Computed values

3C-SiC [F-43m, #216] by PET-MAD-S 1.6+D3(BJ) (machine-learned potential) → volume per atom 10.2 Å³ per atom [experiment: volume = 10.35 Å³/atom (diffraction)]
TaIrCo2 [P4/mmm, #123] by MACE-MPA-0 (machine-learned potential) → G_VRH 146.0 GPa, modulus of elasticity (Hill average) 375.5 GPa, elastic stiffness c11 462.6 GPa, elastic stiffness c12 236.3 GPa, elastic stiffness c13 208.8 GPa, elastic stiffness c33 404.5 GPa